Task: estimate the GGA-PBEsol result for LaAuSe2 (C2/m) (remark: without LO-TO splitting).
Answer: maximum zone-center phonon frequency (no LO-TO splitting) 235 cm⁻¹

Q: What does SevenNet-l3i5 (machine-learned potential) give for AgCu2SbTe4 (I-42m) (remark: without LO-TO splitting)?
A: The maximum zone-center phonon frequency (no LO-TO splitting) is 165 cm⁻¹.

Q: What does SevenNet-0 (machine-learned potential) give for CdCoNiPb (F-43m) (remark: without LO-TO splitting)?
A: The maximum zone-center phonon frequency (no LO-TO splitting) is 146 cm⁻¹.

Q: What does r²SCAN give for Cs2SeF2Cl4 (I4/mmm) (+1.5% uniaxial strain along [110]) (remark: without LO-TO splitting)?
A: The maximum zone-center phonon frequency (no LO-TO splitting) is 451 cm⁻¹.

Q: What does r2SCAN+D3(BJ)-ATM give for YSeO3F (P21/m) (-0.75% uniaxial strain along [100]) (remark: without LO-TO splitting)?
A: The maximum zone-center phonon frequency (no LO-TO splitting) is 868 cm⁻¹.

Task: estimate the HSE06 result for CaScLi2Ga2 (P-3m1) (remark: without LO-TO splitting).
Answer: maximum zone-center phonon frequency (no LO-TO splitting) 400 cm⁻¹

Q: What does PET-MAD-S 1.6 (machine-learned potential) give for Ag3Al5 (Cmm2) (remark: without LO-TO splitting)?
A: The maximum zone-center phonon frequency (no LO-TO splitting) is 305 cm⁻¹.

Task: estimate the MACE-MPA-0+D3(BJ) (machine-learned potential) result for K2TlInO4 (P2/m) (remark: without LO-TO splitting).
Answer: maximum zone-center phonon frequency (no LO-TO splitting) 449 cm⁻¹

Q: What does SevenNet-0+D3(BJ) (machine-learned potential) give for Zn5Se3Te2 (Imm2) (remark: without LO-TO splitting)?
A: The maximum zone-center phonon frequency (no LO-TO splitting) is 210 cm⁻¹.

Q: What does HSE06 give for CuAu2AsSe4 (I-42m) (remark: without LO-TO splitting)?
A: The maximum zone-center phonon frequency (no LO-TO splitting) is 253 cm⁻¹.

Task: estimate the r²SCAN result for VP (Cmcm) (remark: without LO-TO splitting).
Answer: maximum zone-center phonon frequency (no LO-TO splitting) 468 cm⁻¹

Q: What does r²SCAN give for Na2CdSnTe4 (I-4) (remark: without LO-TO splitting)?
A: The maximum zone-center phonon frequency (no LO-TO splitting) is 185 cm⁻¹.

Q: What does GGA-PBEsol give for ScZrSnN (P63mc) (remark: without LO-TO splitting)?
A: The maximum zone-center phonon frequency (no LO-TO splitting) is 509 cm⁻¹.

Task: estimate the LDA result for CO2 (R-3c) (remark: without LO-TO splitting).
Answer: maximum zone-center phonon frequency (no LO-TO splitting) 2429 cm⁻¹
As measured, CO2 (alpha-CO2 (cubic), Pa-3) has a highest zone-centre phonon of 2344 cm⁻¹ (film, 65 K, infrared transmission spectroscopy).

Q: What does HSE06 give for NaTiSe2 (I-4m2) (remark: without LO-TO splitting)?
A: The maximum zone-center phonon frequency (no LO-TO splitting) is 330 cm⁻¹.

Task: estimate the GFN1-xTB (tight binding) result for Pb4GeSe3Te2 (R3m) (on the lattice of Pb4SnSe3Te2) (remark: without LO-TO splitting).
Answer: maximum zone-center phonon frequency (no LO-TO splitting) 183 cm⁻¹

Q: What does GGA-PBEsol give for Zn2SiO4 (I-42m) (remark: without LO-TO splitting)?
A: The maximum zone-center phonon frequency (no LO-TO splitting) is 887 cm⁻¹.

Q: What does GGA-PBEsol give for TaWInC (P-6m2) (remark: without LO-TO splitting)?
A: The maximum zone-center phonon frequency (no LO-TO splitting) is 694 cm⁻¹.

Task: estimate the vdW-DF3-opt1 result for In2AlBAs4 (Amm2) (at 4 GPa) (remark: without LO-TO splitting).
Answer: maximum zone-center phonon frequency (no LO-TO splitting) 557 cm⁻¹

Task: estimate the r²SCAN result for CsNO3 (Pmmn) (+1% biaxial strain in the (100) plane) (remark: without LO-TO splitting).
Answer: maximum zone-center phonon frequency (no LO-TO splitting) 1409 cm⁻¹

Q: What does optPBE-vdW give for Au2GaAlSe4 (I-42m) (remark: without LO-TO splitting)?
A: The maximum zone-center phonon frequency (no LO-TO splitting) is 330 cm⁻¹.

Q: What does MACE-MPA-0 (machine-learned potential) give for Na2CdSTe (P3m1) (+1.12% shear strain between [1-100] and [0001]) (remark: without LO-TO splitting)?
A: The maximum zone-center phonon frequency (no LO-TO splitting) is 229 cm⁻¹.

Q: What does PET-OMat-S (machine-learned potential) give for LaCo2Ga2B (P4/mmm) (remark: without LO-TO splitting)?
A: The maximum zone-center phonon frequency (no LO-TO splitting) is 525 cm⁻¹.

Q: What does GGA-PBEsol give for MgSc3Ru2 (P4/mmm) (remark: without LO-TO splitting)?
A: The maximum zone-center phonon frequency (no LO-TO splitting) is 309 cm⁻¹.